1. tetragonal Al2InBN4 (space group P-42m), -1% axial strain in the [001] direction: PET-MAD-S 1.6 (machine-learned potential) V/N 10.2 Å³/atom
2. gray antimony (Sb), (0001)-plane biaxial strain: -1%: vdW-DF-cx V/N 30.8 Å³/atom; vs measured: unstrained Sb (R-3m): volume 30.14 Å³/atom (diffraction)
3. hexagonal NbB2, (11-20)-plane biaxial strain: -1%: r²SCAN V/N 9.1 Å³/atom
4. nickeline (NiAs) (space group P63/mmc), at 15 GPa: GGA-PBEsol V/N 12.8 Å³/atom; vs measured: NiAs (P63/mmc) at ambient pressure: volume 14.07 Å³/atom (diffraction)
5. antifluorite K2Se (space group Fm-3m): GGA-PBEsol V/N 36.4 Å³/atom; vs measured: volume 37.69 Å³/atom (diffraction)
6. tetragonal AuHf2 (space group I4/mmm), (001)-plane biaxial strain: +1.6%: r²SCAN V/N 20.5 Å³/atom; vs measured: unstrained AuHf2 (I4/mmm): volume 20.19 Å³/atom (diffraction)
7. rock-salt LiCl (space group Fm-3m): DFT-LDA V/N 15.4 Å³/atom; vs measured: volume 17.00 Å³/atom (diffraction)
8. alpha-LaC2: r²SCAN+rVV10 V/N 16.9 Å³/atom; vs measured: volume 16.95 Å³/atom (diffraction)
9. BAlP2 (space group P3m1): PET-OMAD-S (machine-learned potential) V/N 15.7 Å³/atom
10. tetragonal Bi2YO4Cl (space group P4/mmm): rVV10 V/N 17.1 Å³/atom; vs measured: volume 16.46 Å³/atom (diffraction)
11. cubic AuCaAs (space group F-43m): GGA-PBEsol V/N 22.8 Å³/atom
12. Al: PET-OMat-S (machine-learned potential) V/N 16.4 Å³/atom; vs measured: volume 16.41 Å³/atom (diffraction)
13. tetragonal AgZr2 (space group I4/mmm), (001)-plane biaxial strain: -0.75%: PET-OMat-S (machine-learned potential) V/N 21.4 Å³/atom; vs measured: unstrained AgZr2 (I4/mmm): volume 21.08 Å³/atom (diffraction)
14. ZnO, (0001)-plane biaxial strain: -1.6%: PET-MAD-S 1.6 (machine-learned potential) V/N 11.6 Å³/atom; vs measured: unstrained ZnO (P63mc): volume 11.80 Å³/atom (diffraction)
15. rock-salt CaSe (space group Fm-3m), (001)-plane biaxial strain: -3%: GGA-PBEsol V/N 24.0 Å³/atom
16. trigonal NbRuN2 (space group P-3m1): GGA-PBEsol V/N 10.3 Å³/atom
17. cubic Al2AgCo (space group Fm-3m): PET-OMat-S (machine-learned potential) V/N 14.0 Å³/atom
18. rhombohedral KO3Br (space group R3m): PBE+D3 V/N 17.8 Å³/atom; vs measured: volume 16.95 Å³/atom (diffraction)
19. chalcopyrite ZnSiAs2 (space group I-42d): DFT-LDA V/N 20.9 Å³/atom
20. hcp Re (space group P63/mmc), at 2.5 GPa: EAM (force field) V/N 14.6 Å³/atom; vs measured: Re (P63/mmc) at ambient pressure: volume 14.71 Å³/atom (diffraction)
21. B1 MgS: GGA-PBEsol V/N 17.4 Å³/atom; vs measured: volume 17.61 Å³/atom (diffraction)
22. cubic Al6ScLi (space group Fm-3m): optB88-vdW V/N 17.3 Å³/atom
23. B2 W0.5Mo0.5 (space group Pm-3m): DFT-LDA V/N 15.2 Å³/atom
24. tetragonal NiS (space group P4_2/mmc): GGA-PBEsol V/N 15.3 Å³/atom; vs measured: NiS (R3m): volume 13.96 Å³/atom (diffraction)
25. zinc-blende AlP (space group F-43m): PET-OMAD-S (machine-learned potential) V/N 20.5 Å³/atom
26. TaW2CN2 (space group P-6m2): GGA-PBEsol V/N 10.3 Å³/atom
27. rutile-type SiO2, at a pressure of 5 GPa: PET-MAD-S 1.6 (machine-learned potential) V/N 7.7 Å³/atom; vs measured: SiO2 (P42/mnm) at ambient pressure: volume 7.76 Å³/atom (diffraction)
28. Al4Sb3As (space group P-43m): PET-OMAD-S (machine-learned potential) V/N 27.5 Å³/atom
29. LiPN2 (space group I-42d), +2% uniaxial strain along [100]: r²SCAN V/N 9.4 Å³/atom; vs measured: unstrained LiPN2 (I-42d): volume 9.31 Å³/atom (diffraction)
30. trigonal AlCu2Pt (space group P-3m1): r²SCAN V/N 13.4 Å³/atom
31. rhombohedral ordered Sc0.5In0.5N (space group R3m): PET-MAD-S 1.6 (machine-learned potential) V/N 15.1 Å³/atom
32. cubic BAs, at a pressure of 5 GPa: MACE-MPA-0 (machine-learned potential) V/N 13.5 Å³/atom; vs measured: BAs (F-43m) at ambient pressure: volume 13.63 Å³/atom (diffraction)